Simulation summary

With r2SCAN, we obtain for intermetallic Hf2CrIn (No. 123) (uniaxial [100] strain of +0.8%) a c-axis lattice parameter of 6.839 Å, a ρ of 11.44 g/cm3, an avg. NN distance rNN of 2.850 Å, a smallest first-neighbour distance of chromium of 2.781 Å, a maximum first-shell Cr–neighbour separation r_max of 2.781 Å and a mean transverse strain ε_trans of -0.277 %.
Calculations on Zn2GeTe4 (No. 121) (uniaxial [100] strain of +0.75%) with HSE06 yield a c-axis lattice parameter of 11.51 Å, a ρ of 5.385 g/cm3, an avg. NN distance rNN of 2.619 Å, a smallest first-neighbour distance of zinc of 2.667 Å, a maximum first-shell Zn–neighbour separation r_max of 2.668 Å and a mean transverse strain ε_trans of -0.202 %.
Calculations on ilmenite lithium niobate (biaxial ε∥ = -1%, (11-20) plane) with HSE06 yield a c-axis lattice parameter of 14.15 Å, a ρ of 4.468 g/cm3, an avg. NN distance rNN of 1.922 Å, a smallest first-neighbour distance of oxygen of 1.871 Å, a maximum first-shell O–neighbour separation r_max of 2.275 Å and an out-of-plane strain normal to (11-20) of 0.600 %. When unstrained LiNbO3 (R-3) is measured, a = 5.212, c = 14.356 Å (powder, Powder X-ray Rietveld refinement). When unstrained LiNbO3 (R3c) is measured, the density is 4.64 g/cm³ (298 K).
Calculations on Zn4SeS2Te (I-4) (-1% biaxial strain in the (100) plane) with r2SCAN yield a c-axis lattice parameter of 11.14 Å, a ρ of 4.978 g/cm3, an avg. NN distance rNN of 2.388 Å, a smallest first-neighbour distance of sulfur of 2.339 Å, a maximum first-shell S–neighbour separation r_max of 2.357 Å and an out-of-plane strain normal to (100) of 1.142 %.
Calculations on scheelite-type hafnium germanate (uniaxial [100] strain of +2.4%) with r2SCAN yield a c-axis lattice parameter of 10.45 Å, a ρ of 8.363 g/cm3, an avg. NN distance rNN of 1.837 Å, a smallest first-neighbour distance of germanium of 1.774 Å, a maximum first-shell Ge–neighbour separation r_max of 1.781 Å and a mean transverse strain ε_trans of -0.708 %. As measured, unstrained HfGeO4 (scheelite, I41/a) has c = 10.5 Å (X-ray diffraction).
With r2SCAN, we obtain for Sc4SiSe3 (No. 139) (uniaxial [100] strain of -1%) a c-axis lattice parameter of 11.03 Å, a ρ of 4.550 g/cm3, an avg. NN distance rNN of 2.666 Å, a smallest first-neighbour distance of silicon of 2.613 Å, a maximum first-shell Si–neighbour separation r_max of 2.728 Å and a mean transverse strain ε_trans of 0.146 %.
Calculations on ordered SnS0.25Te0.75 (No. 166) (uniaxial [11-20] strain of -1%) with r2SCAN yield a c-axis lattice parameter of 43.11 Å, a ρ of 6.145 g/cm3, an avg. NN distance rNN of 3.081 Å, a smallest first-neighbour distance of sulfur of 2.946 Å, a maximum first-shell S–neighbour separation r_max of 2.972 Å and a mean transverse strain ε_trans of 0.332 %.
Calculations on ZnAlPS (No. 160) (biaxial ε∥ = +2%, (10-10) plane) with r2SCAN yield a c-axis lattice parameter of 19.12 Å, a ρ of 3.146 g/cm3, an avg. NN distance rNN of 2.342 Å, a smallest first-neighbour distance of sulfur of 2.331 Å, a maximum first-shell S–neighbour separation r_max of 2.408 Å and an out-of-plane strain normal to (10-10) of -1.387 %.
With r2SCAN, we obtain for NiAs-type ScTe (P63/mmc) (+1.5% uniaxial strain along [11-20]) a c-axis lattice parameter of 6.867 Å, a ρ of 5.549 g/cm3, an avg. NN distance rNN of 2.950 Å, a smallest first-neighbour distance of tellurium of 2.950 Å and a maximum first-shell Te–neighbour separation r_max of 2.959 Å. When unstrained ScTe (NiAs type, P63/mmc) is measured, a = 4.12, c = 6.748 Å (298 K). When unstrained ScTe (hexagonal, P63/mmc) is measured, the density is 5.65 g/cm³ (298 K).
Calculations on CaS (P63/mmc) (-1% uniaxial strain along [11-20]) with r2SCAN yield a c-axis lattice parameter of 6.916 Å, a ρ of 2.563 g/cm3, an avg. NN distance rNN of 2.859 Å, a smallest first-neighbour distance of sulfur of 2.859 Å, a maximum first-shell S–neighbour separation r_max of 2.868 Å and a mean transverse strain ε_trans of 0.223 %. Measurements on unstrained CaS (oldhamite, cubic, Fm-3m) find a density of 2.59 g/cm³.
With PBEsol, we obtain for gold arsenide (AuAs) (No. 74) (remark: doubtful) a c-axis lattice parameter of 4.220 Å.
With r2SCAN, we obtain for CaFe2Si2 (I4/mmm) (-1% uniaxial strain along [100]) a c-axis lattice parameter of 10.53 Å, a ρ of 4.440 g/cm3, an avg. NN distance rNN of 2.487 Å, a smallest first-neighbour distance of iron of 2.361 Å, a maximum first-shell Fe–neighbour separation r_max of 2.377 Å and a mean transverse strain ε_trans of 0.350 %. In experiments on unstrained CaFe2Si2 (I4/mmm), c = 10.185 Å (powder X-ray diffraction).